We ran MACE-MPA-0 (machine-learned potential) on Re2AlB2 [Cmmm] and found that its cell volume per atom is 10 Å³/atom.

When Sc substituting for Ti in TiSi5C6 [P3m1] (1 in 4) is calculated with SCAN, the calculated widest gap in the density of states around EF is 1.195 eV and the calculated ε(lowest unoccupied) − ε(highest occupied) is 0.000 eV.

We ran DFT (PBE) on a (11-20)-oriented surface of InAlSbAs [P3m1] (d_slab = 15.3 Å) and found that its ionisation energy is 4.8 eV.

We ran DFT (PBE) on the Ge_{Si} defect in Ba3Al2Si2 [Immm] (25% Ge-doped) and found that its near-Fermi-level density of states (DOS, window half-width ≈ 0.4 eV) is 0.457 states/eV per atom.

We ran MS2 on the Sb_{Si} defect in β-silicon nitride [P63/m] (substitution level 1/12) and found that its calculated widest gap in the density of states around EF is 2.068 eV and its calculated ε(lowest unoccupied) − ε(highest occupied) is 0.000 eV. Experiment gives undoped Si3N4 (amorphous) a band gap of 5.0 eV (stoichiometric).

When a (11-20)-oriented surface of Ga2PSb [R-3m] (d_slab = 7.4 Å) is calculated with DFT (PBE), the near-Fermi-level density of states (DOS, window half-width ≈ 0.2 eV) is 0.404 states/eV per atom.

When the V_{P}^0 defect (site 1 of 2) in B3P2Sb [P3m1] (calculated in a cell of 24 atoms) is calculated with DFT (PBE), the mean radial displacement of the defect's first coordination shell (positive outward) is 0.704 Å and the max. displacement of host atoms is 0.862 Å.

We ran r2SCAN meta-GGA on the (010) surface of HfSnO4 [P21/c] (4.8 Å film) and found that its calculated minimum direct band gap is 2.945 eV.

We ran DFT (PBE) on InGaAsSb [Pmm2] and found that its E_form is -0.2 eV per atom.

When a (110)-oriented surface of Mn2NiAg [P4/mmm] (d_slab = 4.1 Å) is calculated with DFT (PBE) (remark: doubtful), the near-Fermi-level density of states (DOS, window half-width ≈ 0.2 eV) is 0.532 states/eV per atom and the spin polarization around the Fermi energy is -44.34 %.

We ran DFT-LDA on WMoS2Se2 [P-6m2] and found that its calculated widest gap in the density of states around EF is 0.758 eV and its calculated ε(lowest unoccupied) − ε(highest occupied) is 0.758 eV. In experiments on WMoS2Se2 (alloy, P63/mmc), the optical gap is 1.74 eV (nanostructure, UV-Vis absorbance).

We ran MACE-MPA-0+D3(BJ) (machine-learned potential) on a neutral Mo vacancy in WMoSe4 [P-6m2] (under -1.6% of biaxial strain in the (0001) plane, 24-atom cell, from the pure elements) and found that its defect formation energy is 3.8 eV.